PtSiS, (100) film, thickness ~9 Å, O replacing the outermost S atoms by DFT (r2SCAN) → calculated bandgap 0.70 eV
tetragonal GaZn2Y3 [P4/mmm, No. 123], (110) surface plane, film thickness 9.9 Å by TASK → density of states within about 0.2 eV of the Fermi energy 0.819 states/eV per atom
Ti4AgIn3 [Fmmm], Cd substituting for In (next to 4 Ag and 8 Ti), 1 in 12 by PET-OMAD-S (machine-learned potential) → ΔE_sub 0.56 eV
LaSnSe [P4/nmm], neutral Sn-on-La antisite, 24-atom cell by HSEsol → density of states within about 0.4 eV of the Fermi energy 0.346 states/eV per atom
monoclinic Sn3Pb3SeTe5 [P2/m, No. 10], neutral Pb vacancy (next to 2 Se and 4 Te), 24-site supercell, all Δμ = 0 relative to the elemental phases by PET-OMAD-S (machine-learned potential) → E_form 1.14 eV
RhPS [P213] by DFT-PBEsol → median energy of optical excitations 3.373 eV
SrCaIr2Si2 [P4mm], neutral Si vacancy (site 1 of 2), 24-atom cell, from the pure elements by DFT-PBEsol → E_form 3.24 eV
Pd3As2 [Ibam] by DFT-PBEsol → V/N 16.3 Å³/atom
stannite-type copper cobalt tin sulphide by DFT-PBEsol → maximum local spin moment 1.856 μ_B
rhombohedral NbAg3Se3Te [R3m, No. 160] by DFT-PBEsol → direction-averaged hole mass m_h (harmonic mean) 0.530 mₑ
orthorhombic Ag2GeS3 [Imm2, No. 44], (100) surface plane, film thickness 7.6 Å by DFT (r2SCAN) → calculated lowest direct bandgap 1.448 eV; vs experiment: bulk Ag2GeS3 (Cmc21): smallest direct gap = 2.13 eV (powder, UV-vis diffuse reflectance)
tetragonal Mg3Ba4 [I4/mmm, No. 139], (101) surface plane, film thickness 4.2 Å by DFT-PBEsol → density of states within about 0.2 eV of the Fermi energy 1.742 states/eV per atom
tetragonal Cu2PtFe [P4mm, No. 99], neutral Cu vacancy (next to 8 Cu and 4 Pt), 32-site supercell by DFT (r2SCAN) → density of states within about 0.4 eV of the Fermi energy 0.540 states/eV per atom, spin polarisation in the vicinity of the Fermi level -42.99 %, net spin magnetisation per cell 26.91 μ_B, maximum local spin moment 3.230 μ_B
trigonal Ga2In4N3As3 [P3m1, No. 156], Cd replacing In (site 4 of 4), 1 out of 16 by DFT-PBEsol → ΔE_sub 0.16 eV
Nb2Ni [I4/mcm] by HSEsol → density of states within about 0.2 eV of the Fermi energy 0.869 states/eV per atom
tetragonal Zn2IrMg [I4/mmm, No. 139] by DFT (r2SCAN) → density of states within about 0.4 eV of the Fermi energy 0.331 states/eV per atom